W2MoO9 [P-3m1]
functional: DFT-PBEsol
volume per atom: 13.7 A^3/atom

SnPbO₂ [P4mm, No. 99], -1.5% biaxial strain parallel to (001)
functional: PBE+D3(BJ)
lowest ω_opt(Γ) (< 0 if imaginary): 99.03 cm-1

TaSn₂S₅Se [P3m1, No. 156]
functional: r²SCAN+D3(BJ)
DOS within ~0.2 eV of EF: 0.236 states/eV per atom

SnPb₃Ge₄ [P4̄3m, No. 215]
functional: MACE-MPA-0 (machine-learned potential)
volume per atom: 31.3 A^3/atom

YGaAl₂N₄ [C2/m, No. 12], with the lattice vectors of YScAl₂N₄
functional: DFT (LDA)
calculated minimum direct energy gap: 1.947 eV

Ga₂ScAlO₆ [P1, No. 1]
functional: PBE0+D3(BJ)-ATM
calculated band gap: 5.63 eV

Fe [I4/mmm], -3.6% biaxial strain in the (110) plane
functional: DFT-PBEsol
volume per atom: 9.9 A^3/atom
lab value: unstrained Fe (Im-3m): volume 11.78 Å³/atom (298 K, diffraction)

SrBeS₄ [P2₁/c, No. 14]
functional: PET-MAD-S 1.6 (machine-learned potential)
remark: doubtful: it relaxed to a cell whose proportions differ from the given one's by over 8%
shear modulus (VRH average): 17.93 GPa
Hill Young's modulus EH: 45.41 GPa
ν_VRH: 0.266
aggregate compressional wave velocity VP: 4.373 km s⁻¹
transverse sound velocity vt of the polycrystalline aggregate: 2.469 km s⁻¹
Debye temperature (elastic): 295.6 K

CaTiAsI [Pmm2, No. 25]
functional: DFT-r2SCAN
DOS within ~0.2 eV of EF: 0.260 states/eV per atom
Fermi-surface average of vF: 2.426 10⁵ m/s
spin polarization near the Fermi level: 99.83 %
maximum atom-resolved spin moment: 1.496 μB

In4PAs3 [Pmm2], -1.2% biaxial strain in the (001) plane
functional: DFT-PBEsol
distance from As to its farthest first-shell neighbor: 2.632 Å
relative change in the (001) interplanar spacing: 1.339 %

Ti₂Fe₄SnC [P4/mmm, No. 123], at p = 10 GPa
functional: WC
DOS(EF): 0.188 states/eV per atom

InAlNSb [R3m]
functional: DFT-r2SCAN
remark: doubtful
Fermi-surface average of vF: 4.419 10⁵ m/s

Hf₂ZrTaO₈ [Pmm2, No. 25], +1% biaxial strain parallel to (001)
functional: DFT-PBE
lattice parameter a: 3.629 Å
unit cell dimension b: 3.632 Å
length of lattice vector c: 10.33 Å
ρ_calc: 9.231 g/cm³
average nearest-neighbour interatomic distance: 2.075 Å
shortest center-to-vertex distance in the Ta coordination polyhedron: 2.054 Å

BiSbTe₃ [Cc, No. 9], at p = 1.5 GPa
functional: DFT-PBE
distance from Bi to its farthest first-shell neighbor: 3.569 Å
dilatation ΔV/V: -7.036 %

Hf₂Zr₂SnO₁₀ [R3̄m, No. 166]
functional: DFT-PBEsol
lattice parameter a: 3.559 Å
length of lattice vector c: 44.32 Å
ρ_calc: 8.383 g/cm³
average nearest-neighbour interatomic distance: 2.185 Å

InGa₂N₂Sb [Imm2, No. 44]
functional: PET-OMat-S (machine-learned potential)
bulk modulus B: 77 GPa

I-AuBr
functional: r²SCAN+D3(BJ)
calculated minimum direct energy gap: 2.117 eV

Li6ZnS4 [P63mc]
functional: PBE+U
hole effective mass (harmonic mean over directions): 0.728 mₑ

LaZrNO₂ [I2₁2₁2₁, No. 24]
functional: DFT-PBEsol
conduction-band effective mass: 0.63 mₑ

NdC₃O₆H₃ [R3m, No. 160]
functional: DFT-r2SCAN
total magnetic moment per atom: 0.23 μB per atom

GeSi₂O₆ [C222, No. 21], uniaxial [100] strain of +1%
functional: DFT-r2SCAN
conduction-band effective mass: 0.53 mₑ

MoGePt [I4mm]
functional: LAK
Fermi-surface average of vF: 4.869 10⁵ m/s

zinc-blende AlAs [F-43m]
functional: GW (G₀W₀@PBE)
calculated minimum direct energy gap: 2.467 eV
lab value: smallest direct gap 3.03 eV (zincblende, 300 K, excitonic gap, high impurity content, photoluminescence)

D023 HfAl₃
functional: DFT-r2SCAN
DOS within ~0.2 eV of EF: 0.270 states/eV per atom